Simulation summary

rev-vdW-DF2 gives a freestanding sheet of Ge2NBr (space group Pmn21, No. 31) (1L nanosheet) an electron affinity of 4.49 eV.
PBE+D3(BJ) predicts that SnMoSeS3 (space group Pm, No. 6) has a formation energy of -0.52 eV/atom.
PBE gives Ga2Al2NP3 (space group Pm, No. 6) a mean distance from P to its 4 nearest neighbours of 2.351 Å.
PBE predicts that the (11-20) surface of GaAl3AsSb3 (space group R3m, No. 160) (film thickness 10.8 Å) has an electron affinity of 4.24 eV.
r²SCAN predicts that substitutional germanium on the nitrogen site in nitratine (NaNO3) (space group R-3c, No. 167) (Ge doping level: 12.5%) has a net spin moment of the cell of 0.997 μB and a largest spin moment on one atom of 0.234 μB.
PET-OMat-S+D3(BJ) (machine-learned potential) gives a freestanding sheet of HfSSe (space group P3m1, No. 156) (2-layer stack) a cleavage energy of 0.43 J/m2.
LDA gives the (100) surface of CoNi2Si6 (space group Immm, No. 71) (film thickness 7.6 Å) (remark: doubtful: it includes the strain energy of another functional's geometry) a surface energy of 1.80 J/m2.
PBE gives a freestanding sheet of PbBr2 (space group P-3m1, No. 164) (2-layer stack) an ionization energy of 6.89 eV.
In experiments on Al7As4Sb3 (alloy, F-43m), the band gap is 1.64 eV (film, photocurrent spectrum). HSE06 predicts that a neutral As-on-Sb antisite (site 3 of 3) in Al7As4Sb3 (space group R3m) (42-atom cell) has a computed widest gap near the Fermi level of 1.269 eV and a computed gap between filled and empty levels of 1.269 eV.
PBE+rVV10L gives CoRu7Ge4Si4 (space group P1, No. 1) (large pair separation) (remark: doubtful: it includes the strain energy of another functional's geometry) an interaction energy of the pair (negative for attraction) of -0.052 eV.
r2SCAN+rVV10 gives SnPbGe2Se4 (space group Pm, No. 6) (remark: doubtful: the cell and its end members may not have kept one structure) an energy of mixing from SnGeSe2 and PbGeSe2 in the P21/m structure of -3.874 meV/atom.
PBEsol predicts that the (110) surface of Pb2SSe (space group P4mm) (15.3 Å film) has a mean distance to the nearest neighbour of 2.833 Å, a distance between the film's outermost nuclei of 11.98 Å and a shortest distance between two atoms of 2.764 Å.
LDA gives the (010) surface of SrCaH4 (space group Pmc21, No. 26) (film thickness 13.9 Å) an ionization energy of 4.05 eV.
optB88-vdW gives a (110)-oriented slab of Cu (thickness of about 9 Å, with substitution of the outermost Cu by Au) a work function of 5.16 eV.
PET-OMAD-S (machine-learned potential) gives Ti8Al2C3N3 (space group P3m1, No. 156) a formation energy of -1.27 eV/atom.
PBE gives the (10-10) surface of RuAl2 (space group P-3m1, No. 164) (film thickness 4.9 Å) (remark: doubtful: it includes the strain energy of another functional's geometry) a surface energy of 1.50 J/m2.
LDA predicts that substitutional zinc on the gold site in Cd2AuAg (space group Fm-3m, No. 225) (Zn doping level: 25%) has a lattice constant a of 6.530 Å, a mean distance from the doped site to its 8 nearest neighbours of 2.814 Å and a change in volume per atom of -0.421 %.
When TaGe2 (P6222) is measured, the volume is 15.79 Å³/atom (diffraction). PET-OMAD-S (machine-learned potential) gives CrSi2-type TaGe2 a volume of 15.8 Å³/atom.
PBEsol predicts that substitutional tin on the germanium site in zinc-blende SiGe (space group F-43m, No. 216) (1 in every 16 substituted) (remark: doubtful: it includes the strain energy of another functional's geometry) has a substitution energy of 0.45 eV.
PBEsol predicts that ZrScAg5Hg (space group Amm2, No. 38) has a computed band gap of 0.00 eV.
TPSS gives a neutral platinum-site vacancy (site 2 of 3) in Pt3PdSi2 (space group C222, No. 21) (pure-element reservoirs, 24-atom supercell) (remark: doubtful: it includes the strain energy of another functional's geometry) a formation energy of 1.97 eV.
LDA predicts that a neutral C interstitial in Ni2CuInSb (space group P3m1) (30-atom cell) has a density of states within about 0.4 eV of the Fermi level of 0.362 states/eV per atom.
PBEsol predicts that Co3Ni3Sn4S4 (space group Cm, No. 8) has a volume of 15.3 Å³/atom.
r²SCAN predicts that MgZnO2 (space group R-3m, No. 166) has a volume of 9.5 Å³/atom.